## Sc2MoAl2Ga in C2/m
PET-OMAD-S (machine-learned potential) results
lowest zone-center optical phonon frequency (negative if imaginary): 94.17 1/cm

## KNO2 in Imm2
RPA@r²SCAN results
E_form: -0.96 eV per atom
measured: KNO2 (phase not stated): formation enthalpy = -88.5 kcal/mol, or -0.959 eV/atom (298 K)

## Cd₂BeSeTe₂ in P3m1
LDA results
lowest zone-center optical phonon frequency (negative if imaginary): 25.33 1/cm

## ordered Ga₀.₂₅Al₀.₇₅As₀.₇₅Sb₀.₂₅ in Cm, (100) biaxial strain, ε∥ = -1.5%, ε⊥ = 0
r²SCAN+rVV10 results
calculated VBM–CBM gap: 1.06 eV

## Au₆PdCd in I4/mmm
r²SCAN+SOC results
remark: doubtful
average DOS within approximately ±0.2 eV of the Fermi level: 0.299 states/eV per atom

## Ti₂ZrN₃ in P4/nmm
r²SCAN+SOC results
E_form: -1.89 eV per atom

## ordered MgSe₀.₅Te₀.₅ in R3̄m
HSE06 results
C13: 32.21 GPa
C33: 109.4 GPa
C44: 38.03 GPa
ν_VRH: 0.230
aggregate compressional wave velocity VP: 4.869 km s⁻¹
polycrystalline shear wave velocity: 2.882 km s⁻¹

## Cs3TeO4F in P-43m, -1.5% biaxial strain in the (111) plane
rMS-RPBEl results
strain energy Es: 1.554 meV per atom
average in-plane stress (tensile positive): -0.460 GPa

## RhYC₂ in Amm2, +1% [010] uniaxial strain
HSE06 results
lowest zone-center optical phonon frequency (negative if imaginary): 150.0 1/cm

## B₂NP in P3m1
r2SCAN results
electron band mass: 0.40 m0

## Cu₈Ag in I4/mmm, biaxially strained by +1.6% in the (001) plane
EAM (force field) results
strain energy Es: 2.048 meV per atom
average in-plane stress (tensile positive): 1.591 GPa

## strontium aluminate in Pnma, pressurized to 5 GPa
WC results
calculated VBM–CBM gap: 4.47 eV
measured: SrAl2O4 (P21) at ambient pressure: optical gap = 6.5 eV (onset of fundamental absorption in VUV spectra)

## AlRu₃Mo₂ in P4/mmm
r2SCAN results
density: 10.20 g/cc
mean nearest-neighbour distance: 2.630 Å
lattice parameter a: 2.895 Å
unit cell dimension c: 10.14 Å
mean Mo-site bond distance (CN = 14): 2.858 Å

## BaAg2Ge2 in I4/mmm
PBEsol results
bulk resistivity at room temperature: 14.9 micro-ohm cm

## ordered In₀.₂Ga₀.₂Al₀.₆As in R3m
PBEsol results
remark: doubtful
phonon thermal conductivity along the c-axis at 300 K: 10.33 W m⁻¹ K⁻¹

## Au₄Sc in I4/m, +2.4% [110] uniaxial strain
PET-OMat-S (machine-learned potential) results
atomic volume: 18.2 Å^3/atom